{"compound": "ZnAl2GeN4", "space_group": "I-42m", "method": "HSE06", "theoretical lowest direct bandgap [eV]": 4.244}
{"compound": "Li2BaSrSb2", "space_group": "P-3m1", "method": "HSE06", "theoretical lowest direct bandgap [eV]": 1.548}
{"compound": "orthorhombic LuAlTa2O8", "space_group": "Imm2", "method": "CAM-B3LYP", "theoretical lowest direct bandgap [eV]": 7.612}
{"compound": "In2PAs", "space_group": "P3m1", "method": "r2SCAN", "theoretical lowest direct bandgap [eV]": 0.503}
{"compound": "Bi2OS2", "space_group": "Ibam", "system": "+3% shear strain between [100] and [001]", "method": "HSE06", "theoretical lowest direct bandgap [eV]": 2.308, "experimental value": "Bi2OS2 (P4/nmm): optical gap = 0.99 eV (from a Tauc plot that assumes a direct transition, at an unstated temperature, by diffuse reflectance, on a powder)"}
{"compound": "ZnZrO3", "space_group": "R-3", "system": "on the lattice of ZnTiO3", "method": "LDA+U", "theoretical lowest direct bandgap [eV]": 3.875}
{"compound": "hexagonal NaScO2", "space_group": "P63/mmc", "method": "HSE06", "theoretical lowest direct bandgap [eV]": 6.186}
{"compound": "tetragonal lanthanum oxyselenide", "space_group": "I4/mmm", "system": "+1% equibiaxial strain in (001), other strain components zero", "method": "DD-RSH-CAM", "theoretical lowest direct bandgap [eV]": 3.914}
{"compound": "tetragonal GaAl2BN4", "space_group": "I-4", "system": "(001) plane strained biaxially by -3%", "method": "HSE06", "theoretical lowest direct bandgap [eV]": 4.540}
{"compound": "γ-GaSe", "space_group": "R3m", "system": "-1% uniaxial strain along [1-100]", "method": "DD-r2SCANH", "theoretical lowest direct bandgap [eV]": 2.324, "experimental value": "unstrained GaSe (R3m): band gap = 2.01 eV (295 K, photoluminescence peak)"}
{"compound": "monoclinic La2Sr2S3OCl2", "space_group": "Pm", "method": "r2SCAN", "theoretical lowest direct bandgap [eV]": 3.387}
{"compound": "rhombohedral CdSiF6", "space_group": "R-3", "system": "+2% equibiaxial strain in (10-10), other strain components zero", "method": "LDA", "theoretical lowest direct bandgap [eV]": 4.801}
{"compound": "orthorhombic B3N2P", "space_group": "C222", "system": "under an applied pressure of 1.5 GPa", "method": "LC-ωPBE", "theoretical lowest direct bandgap [eV]": 7.498}
{"compound": "ScInAl2N4", "space_group": "I-4", "method": "HSE06", "theoretical lowest direct bandgap [eV]": 3.987}
{"compound": "monoclinic B5P2AsBi2", "space_group": "C2", "system": "under an applied pressure of 10 GPa", "method": "GW (G₀W₀@r2SCAN)", "theoretical lowest direct bandgap [eV]": 2.124}
{"compound": "InAl4N5", "space_group": "I-4", "method": "HSE06", "theoretical lowest direct bandgap [eV]": 4.130, "experimental value": "Al0.8In0.2N (alloy, P63mc): band gap = 4.24 eV (film, along c, 300 K, spectroscopic ellipsometry)"}